{"formula": "Ba5Ca", "sg": "Amm2, orthorhombic", "case": "V_Ca[0] defect, supercell of 36 atoms", "xc": "r2SCAN", "density of states within about 0.4 eV of the Fermi level [states/eV per atom]": 1.644}
{"formula": "PdAu6Cu", "sg": "P4/mmm, tetragonal", "case": "V_Au[0] defect (next to 8 Au and 4 Cu), 32-atom supercell, referenced to the pure elements", "xc": "MACE-MPA-0 (machine-learned potential)", "defect formation energy [eV]": 0.62}
{"formula": "BaCaCu2Si2", "sg": "P-3m1, trigonal", "case": "Bi_Si defect, site fraction 1/8", "xc": "MS-B86bl", "remark": "doubtful", "density of states within about 0.4 eV of the Fermi level [states/eV per atom]": 0.511}
{"formula": "SrIrCoO6", "sg": "P312, trigonal", "case": "O_i[0] defect, supercell of 27 atoms", "xc": "r2SCAN", "remark": "doubtful: the cell isn't fully relaxed", "spin polarisation near the Fermi level [%]": 29.34}
{"formula": "CaPdZn11", "sg": "P-1, triclinic", "xc": "HSE06", "density of states within about 0.4 eV of the Fermi level [states/eV per atom]": 0.286}
{"formula": "Tl2GeSe3", "sg": "P-1, triclinic", "case": "As_Se defect (site 2 of 3), site fraction 1/18", "xc": "LDA", "calculated widest gap near the Fermi level [eV]": 0.764, "calculated gap between filled and empty levels [eV]": 0.000, "lab value": "undoped Tl2GeSe3 (triclinic, P-1): band gap = 1.7 eV"}
{"formula": "Hf3Zr2TiN6", "sg": "P-3m1, trigonal", "case": "O_N defect (site 2 of 3), site fraction 1/24", "xc": "HSE06", "density of states within about 0.4 eV of the Fermi level [states/eV per atom]": 0.268}
{"formula": "potassium iodide", "sg": "Fm-3m, cubic", "xc": "AM05", "shear modulus (Hill average) [GPa]": 5.70, "Young's modulus (Hill average) [GPa]": 14.43, "elastic constant C11 [GPa]": 24.18, "elastic constant C12 [GPa]": 3.31, "elastic constant C44 [GPa]": 3.71, "Poisson's ratio (Hill average)": 0.266, "lab value": "shear modulus = 5.96 GPa (NaCl structure, polycrystal, 298 K, Voigt-Reuss-Hill average of single-crystal constants, from single-crystal elastic constants), Young's modulus = 15 GPa (polycrystal, 298 K), C11 = 27.4 GPa (cubic, single crystal, 298 K), C12 = 4.5 GPa (ultrasonic pulse technique), C44 = 3.68 GPa (NaCl structure, single crystal, 4.2 K, adiabatic), Poisson's ratio = 0.289 (rock salt, single crystal, 295 K, Hill average of single-crystal constants, ultrasonic pulse)"}
{"formula": "La6AlTe2", "sg": "P-62m, hexagonal", "case": "(10-10) surface, 7.5 Å slab", "xc": "r²SCAN+D3(BJ)-ATM", "density of states within about 0.2 eV of the Fermi level [states/eV per atom]": 1.359}
{"formula": "GaAl2As3", "sg": "Cmc21, orthorhombic", "case": "V_As[0] defect (next to 3 Al and 1 Ga), 72-atom supercell, referenced to the pure elements", "xc": "PET-OMat-S (machine-learned potential)", "defect formation energy [eV]": 3.48}
{"formula": "SrLa2", "sg": "I4/mmm", "xc": "PBEsol", "volume [Å³ per atom]": 38.9}
{"formula": "VNbO4", "sg": "C2/c, monoclinic", "case": "v_V[0] defect, supercell of 24 atoms", "xc": "LAK", "net spin moment of the cell [μB]": 3, "largest spin moment on one atom [μB]": 0.978}
{"formula": "FrAgS", "sg": "Cmcm, orthorhombic", "case": "(010) surface, 13.7 Å slab", "xc": "HSE12", "calculated smallest direct gap [eV]": 2.499}
{"formula": "BaRh2Sb", "sg": "R-3m, rhombohedral", "xc": "r2SCAN", "energy of formation [eV per atom]": -0.62}
{"formula": "Ca2Pb3As3O12Br", "sg": "P63/m, hexagonal", "xc": "HISS", "volume [Å³ per atom]": 15.5}
{"formula": "cobalt phosphosulfide", "sg": "Pmn21, orthorhombic", "case": "(010) surface, 8.7 Å slab", "xc": "r2SCAN", "surface energy [J/m²]": 1.64}
{"formula": "Y3ZnGa2", "sg": "P-3m1", "case": "(10-10) surface, 8.6 Å film", "xc": "r2SCAN", "surface energy [J/m²]": 1.20}
{"formula": "Ti4AuAsN2", "sg": "P-6m2, hexagonal", "case": "(11-20) surface, 7.7 Å slab", "xc": "r²SCAN+D3(BJ)-ATM", "surface energy [J/m²]": 2.06}
{"formula": "Rb2KOCl", "sg": "Cmcm, orthorhombic", "case": "(110) surface, 15.8 Å slab", "xc": "r2SCAN", "electron affinity [eV]": 0.81}
{"formula": "YCuOSe", "sg": "P4/nmm, tetragonal", "case": "Ni_Cu defect, site fraction 1/8", "xc": "TASK", "net spin moment of the cell [μB]": 1, "largest spin moment on one atom [μB]": 0.772}
{"formula": "Pt2In3", "sg": "P-3m1, trigonal", "case": "Ga_Pt defect, site fraction 1/12", "xc": "r2SCAN", "remark": "doubtful", "substitution energy [eV]": 2.12}
{"formula": "HfNb2Mo8", "sg": "C2/m, monoclinic", "case": "(001) surface, 20.6 Å slab", "xc": "PBEsol", "work function [eV]": 3.85}
{"formula": "Co8Al", "sg": "I4/mmm", "case": "(110) surface, 10.5 Å film", "xc": "r²SCAN+rVV10", "work function [eV]": 4.44}
{"formula": "BaSrCaTcO6", "sg": "I-4, tetragonal", "xc": "WC", "density of states within about 0.4 eV of the Fermi level [states/eV per atom]": 0.532}